Simulation summary

Compound; Space group; Functional; Cell volume per atom [Å^3/atom]; experiment
B1 KH; -; r²SCAN+rVV10; 22.1; volume 23.15 Å³/atom (diffraction)
rock-salt CaO; Fm-3m; PET-MAD-S 1.6 (machine-learned potential); 13.8; volume 13.95 Å³/atom (298 K, diffraction)